Simulation summary

crystal	symmetry	case	theory	remark	result	lab value
NbMoSe2S2	P3m1	neutral Mo-on-Nb antisite, 24-atom cell	PBE+D3(BJ)	-	average outward movement of the atoms coordinating the defect site -0.034 Å; displacement d<sub>max</sub> of the most displaced host atom 0.042 Å	-
Zr	-	(11-20)-cut slab, thickness ≈ 8 Å, Hf substituted for the outermost Zr	DFT-PBEsol	-	mean density of states in a window of roughly ±0.2 eV centred on E<sub>F</sub> 1.217 states/eV per atom	-
MgZn<sub>3</sub>O<sub>4</sub>	P3m1	gallium on the zinc site (site 2 of 3), biaxial ε<sub>∥</sub> = -2% on (0001), doping level 1/12	DFT-PBEsol	-	substitution energy -0.20 eV	-
WMoN(1 1 0) surface	I4<sub>1</sub>md	7.5 Å thin film	DFT-PBE	-	computed electronic band gap 0.00 eV	-
karrooite (MgTi2O5)	Cmcm	neutral Mg vacancy, 48-atom cell	DFT-r2SCAN	-	total spin magnetic moment of the cell 1.993 μ_B; maximum site-projected spin moment 0.193 μ_B	-
PdTiMoS6	Cm	two-dimensional crystal, 1 layer thick	PET-MAD-S 1.6 (machine-learned potential)	doubtful: it includes the strain energy of another functional's geometry	formation enthalpy -0.82 eV per atom	-
InGa3TeSe3	P3m1	neutral Ga vacancy (next to 1 Ga and 3 Se), under -0.75% of biaxial strain in the (0001) plane (on the ordered crystal's own axes), 32-atom cell	DFT-PBE	doubtful	total spin magnetic moment of the cell 0.333 μ_B; maximum site-projected spin moment 0.056 μ_B	-
YSc4N5	I4/mmm	(110) surface, 4.6 Å film	PW91	-	CBM depth below vacuum 2.49 eV	-
TaNi3	Pmmn	(100) surface, 6.4 Å film	DFT-PBE	-	specific surface energy 2.18 J m-2	-
SrZn<sub>2</sub>Sb<sub>2</sub>	P-3m1	-	DFT-PBEsol	-	formation enthalpy -0.46 eV per atom	-
Hf2TiVO8	P1	-	DFT-PBEsol	doubtful: it relaxed to a cell whose proportions differ from the given one's by over 8%	computed maximum bandgap in the neighbourhood of the Fermi energy 2.279 eV; computed ε(lowest unoccupied) − ε(highest occupied) 0.000 eV	-
stishovite (SiO2)	P42/mnm	(001) surface, 8.0 Å film	PBEsol0	-	ionization energy 8.40 eV	SiO2 (amorphous): ionisation energy = 9.4 eV
Al<sub>2</sub>AsSb(11-20) surface	P3m1	8.4 Å thin film	HSEsol	-	CBM depth below vacuum 3.68 eV	-
W<sub>2</sub>Se<sub>3</sub>S	Cm	free-standing 2D crystal, 2-layer stack	optB86b-vdW	doubtful	CBM depth below vacuum 4.24 eV	-
IrPdGe	P4/nmm	-	DFT-r2SCAN	-	mean density of states in a window of roughly ±0.4 eV centred on E<sub>F</sub> 0.604 states/eV per atom	-
CoFe	-	(110)-cut slab, thickness t ≈ 10 Å	DFT-PBE	-	total magnetic moment per atom 2.24 Bohr magnetons per atom	-
rhombohedral Bi(0001) surface	-	7.7 Å thin film	DFT (LDA)	doubtful: the k-mesh, or the interpolation on it, may be too coarse	mean density of states in a window of roughly ±0.2 eV centred on E<sub>F</sub> 0.125 states/eV per atom	-
HfTaS2Te2	P2/m	sheet, 1 layer	DFT-PBE	-	mean density of states in a window of roughly ±0.2 eV centred on E<sub>F</sub> 0.520 states/eV per atom	-
PtNiSi2	Pmn21	(100) surface, 7.0 Å film	DFT-r2SCAN	-	mean density of states in a window of roughly ±0.2 eV centred on E<sub>F</sub> 0.379 states/eV per atom	-
α-Si<sub>3</sub>N<sub>4</sub>	-	antimony on the silicon site (site 2 of 2), site fraction 1/12	DFT-PBE	-	computed maximum bandgap in the neighbourhood of the Fermi energy 1.642 eV; computed ε(lowest unoccupied) − ε(highest occupied) 0.141 eV	undoped Si3N4 (P31c): optical gap = 5.6 eV (powder, diffuse reflectance edge)
PTeAsSe<sub>2</sub>	Cm	-	PBE+D3(BJ)	-	average interlayer spacing 6.608 Å	-
KRbWCl6	F-43m	-	DFT-PBEsol	-	V/N 25.9 Å³/atom	-
V<sub>2</sub>NbC<sub>3</sub>	P-3m1	-	DFT-PBE	-	a-axis length 3.031 Å; unit cell dimension c 7.368 Å	-
VWCo2Si2	Pmc21	-	PET-OMat-S (machine-learned potential)	without LO-TO splitting	ω<sub>max</sub>(Γ) 457 1/cm	-